{"formula": "PdPtAu2", "sg": "P-6m2", "case": "1 + 1 superlattice", "xc": "AM05", "remark": "doubtful: it includes the strain energy of another functional's geometry", "energy of formation [eV per atom]": 0.04}
{"formula": "FeNi2", "sg": "P-6m2, #187", "xc": "PET-OMat-S (machine-learned potential)", "bulk modulus [GPa]": 164}
{"formula": "Mg2CdZnSe2S2", "sg": "Cm, #8", "case": "(4,4) superlattice", "xc": "GLLB-SC", "remark": "doubtful", "mean electron mass [electron masses]": 0.30}
{"formula": "MnCoPdNi", "sg": "Pmmm, #47", "xc": "PBEsol", "calculated band gap [eV]": 0.00}
{"formula": "Mn2S2TeSe", "sg": "Pm, #6", "case": "(1,1) superlattice", "xc": "r²SCAN", "remark": "doubtful: it includes the strain energy of another functional's geometry", "energy of formation [eV per atom]": -0.64}
{"formula": "MoTe2", "case": "two-dimensional structure, bilayer, 180° twist, Te on top of Te", "xc": "LDA", "electron affinity [eV]": 3.97}
{"formula": "NbMoS4", "sg": "P-6m2, #187", "xc": "PBE+D3(BJ)", "energy of formation [eV per atom]": -1.07}
{"formula": "Co6NiPd", "sg": "Pmn21, #31", "case": "(2,2) superlattice", "xc": "SevenNet-l3i5 (machine-learned potential)", "energy of formation [eV per atom]": 0.03}
{"formula": "SnS2", "case": "two-dimensional structure, bilayer, 180° twist, S on top of S", "xc": "PBEsol+D3(BJ)", "ionization potential [eV]": 7.06}
{"formula": "HfZrS2TeSe", "sg": "P3m1, #156", "case": "(2,2) superlattice", "xc": "PBEsol", "density of states within about 0.4 eV of the Fermi level [states/eV per atom]": 0.182}
{"formula": "SbAsS2I2", "sg": "P21/m", "case": "4 + 4 superlattice", "xc": "rev-vdW-DF2", "energy of formation [eV per atom]": -0.46}
{"formula": "Sb2SeTe2", "case": "two-dimensional structure, bilayer, one layer rotated by 180°, Se directly above Te", "xc": "PBE+D3(BJ)", "lattice constant a [Å]": 4.157, "mean distance to the nearest neighbour [Å]": 2.947, "height between the outermost atoms [Å]": 18.19, "spacing of the two layers' centres [Å]": 10.91}
{"formula": "Ni4SbPAs2", "sg": "Pmm2, #25", "case": "(1,1) superlattice", "xc": "PET-OMat-S (machine-learned potential)", "energy of formation [eV per atom]": -0.28}
{"formula": "Al3Ga3P2As2Sb2", "sg": "Pc, #7", "case": "(2,2) superlattice", "xc": "HSE06@PBE", "calculated band gap [eV]": 1.52}
{"formula": "Cr2Se2Te", "case": "two-dimensional structure, 0°-stacked bilayer with Te directly above non-interfacial Se", "xc": "LDA", "largest spin moment on one atom [μB]": 3.128, "binding energy of the two layers [J/m²]": 0.387}
{"formula": "Y2Te2Se", "case": "two-dimensional structure, bilayer, parallel stacking, Te over Y", "xc": "HSE06", "ionization potential [eV]": 6.21}
{"formula": "Al3P2As", "sg": "Cm, #8", "xc": "PBEsol", "volume [Å³ per atom]": 21.2}
{"formula": "SnGeSi6", "sg": "P3m1, #156", "case": "(2,2) superlattice", "xc": "GFN1-xTB (tight binding)", "volume [Å³ per atom]": 23.3}
{"formula": "InAlP2", "sg": "Pmc21", "xc": "GW (G0W0@PBE)", "calculated band gap [eV]": 2.18, "measured": "Al0.5In0.5P (alloy, F-43m): smallest direct gap = 2.69 eV (film, 5 K)"}
{"formula": "Ti6BSi2", "sg": "P-62m, #189", "xc": "LDA", "remark": "doubtful: it includes the strain energy of another functional's geometry", "energy of formation [eV per atom]": -0.68}
{"formula": "Rb2Li2SeS", "sg": "Pmm2, #25", "case": "(3,3) superlattice", "xc": "PET-OMat-S (machine-learned potential)", "shear modulus (Hill average) [GPa]": 14.62, "Young's modulus (Hill average) [GPa]": 35.89, "Poisson's ratio (Hill average)": 0.227, "longitudinal speed of sound in a polycrystal [km/s]": 3.605, "transverse speed of sound in a polycrystal [km/s]": 2.143, "elastic Debye temperature [K]": 239.3}
{"formula": "HfTiGe2Si2", "sg": "F222, #22", "case": "(1,1) superlattice", "xc": "WC", "density of states within about 0.4 eV of the Fermi level [states/eV per atom]": 0.356}
{"formula": "NbAl5", "sg": "P6322", "xc": "WC", "remark": "doubtful: it includes the strain energy of another functional's geometry", "energy of formation [eV per atom]": -0.21}
{"formula": "Sn2Ge2S4Se3Te", "sg": "P3m1, #156", "case": "(4,4) superlattice", "xc": "LDA", "energy of formation [eV per atom]": -0.26}
{"formula": "Bi2ScFeO6", "sg": "R3", "case": "1 + 1 superlattice", "xc": "HSE06", "net moment [μB per atom]": 0.50}
{"formula": "Ir4Pd3Au3", "sg": "Pmmn", "case": "2 + 2 superlattice", "xc": "LDA", "density of states within about 0.4 eV of the Fermi level [states/eV per atom]": 1.255}
{"formula": "TiS", "sg": "Cmcm, #63", "xc": "PBEsol", "volume [Å³ per atom]": 14.3, "measured": "TiS (R-3m): volume = 14.86 Å³/atom (diffraction)"}
{"formula": "Bi2Te3", "case": "two-dimensional structure, bilayer, parallel stacking, Te over Te", "xc": "PBE+D3(BJ)", "electron affinity [eV]": 4.30}
{"formula": "PtSSe", "case": "sheet, two layers, parallel, S over Pt", "xc": "PBE+D3(BJ)", "remark": "doubtful", "electron affinity [eV]": 4.14}
{"formula": "Ni7Si4", "sg": "P-6m2, #187", "xc": "PBE", "density of states within about 0.4 eV of the Fermi level [states/eV per atom]": 0.504}
{"formula": "CdHgSSe", "sg": "P2221", "case": "1 + 1 superlattice", "xc": "PET-MAD-S 1.6 (machine-learned potential)", "shear modulus (Hill average) [GPa]": 13.72, "Young's modulus (Hill average) [GPa]": 37.79, "Poisson's ratio (Hill average)": 0.377, "longitudinal speed of sound in a polycrystal [km/s]": 3.298, "transverse speed of sound in a polycrystal [km/s]": 1.464, "elastic Debye temperature [K]": 163.0}
{"formula": "BaSrAl8", "sg": "P4/nmm, #129", "case": "(2,2) superlattice", "xc": "PBEsol", "volume [Å³ per atom]": 22.4}